First-principles data

Within rev-vdW-DF2, ZrTiSnS6 in R3 (biaxially strained by +2% in the (0001) plane) is found to have an E_strained − E_unstrained of 7.151 meV/atom and a mean biaxial stress (tension positive) of 2.684 GPa.

Within r2SCAN+D3(BJ), C6H14Cl4CoSb2 in P2_1/c is found to have a magnetic moment per atom of 0.11 Bohr magnetons per atom.

Within PET-OMAD-S (machine-learned potential), Sn3SeTe2 in I4/mmm is found to have an average volume per atom of 29.5 Å3/atom.

Within PBEsol+DMFT, NiGe2SeTe2 in I4/mmm (remark: not the ground state) is found to have a maximum dynamically screened moment of a d shell in the paramagnetic state of 0.757 Bohr magnetons, a highest instantaneous on-site magnetic moment of the d electrons of 1.067 Bohr magnetons and a mass enhancement m*/m of 3.348.

La6Bi3PSe2 in C2/m was studied in PBEsol, where its heat of formation equals -1.46 eV per atom.

Within PET-OMat-S (machine-learned potential), TaTiPt2 in P4/mmm is found to have an average volume per atom of 16.5 Å3/atom.

Within BLYP, TiCo2Si6 in P-3m1 (biaxially strained by -2% in the (11-20) plane) is found to have a calculated band gap Eg of 0.00 eV.

IrRuNiSi3 in Pm was studied in r2SCAN, where its average volume per atom equals 12.7 Å3/atom.

tetragonal β-Bi2O3 (biaxially strained by -0.5% in the (001) plane) was studied in PBEsol, where its average volume per atom equals 16.6 Å3/atom. Experimentally, unstrained Bi2O3 (P-421c) has a volume of 16.88 Å³/atom (diffraction).

Within PBEsol, BeHgZn3Se5 in C222 (C2 ordering, 40% unlike pairs) is found to have an average electron effective mass of 0.09 m_0.

Within r2SCAN, CrMoO6 in P4/mmm is found to have a heat of formation of -1.55 eV per atom.

Within PBEsol+DMFT, CrGeAl2 in I4/mmm is found to have a maximum dynamically screened moment of a d shell in the paramagnetic state of 1.840 Bohr magnetons and a highest instantaneous on-site magnetic moment of the d electrons of 2.572 Bohr magnetons.

Hf6PtSn in P-3 was studied in PET-MAD-S 1.6 (machine-learned potential), where its average volume per atom equals 20.5 Å3/atom.

Nb2Ti3V4 in P-3m1 (biaxially strained by -1% in the (0001) plane) was studied in HSE06, where its calculated band gap Eg equals 0.00 eV.

Within r2SCAN, TiTa5Ge3 in R3 (+1.6% biaxial strain in the (0001) plane) is found to have a unit-cell edge length a of 5.824 Å, a c-axis length of 16.72 Å, a ρ_calc of 11.88 g/cc, a mean nearest-neighbour (NN) spacing of 2.599 Å, a shortest Ti–X distance (X in the first shell) of 2.585 Å and a longest Ti–X distance (X = first-shell neighbor) of 2.866 Å.

Within r2SCAN+rVV10+SOC, Nb6FeBi2 in P-62m (biaxially strained by -4.5% in the (11-20) plane) is found to have a density of states within about 0.2 eV of the Fermi energy of 0.747 states/eV per atom.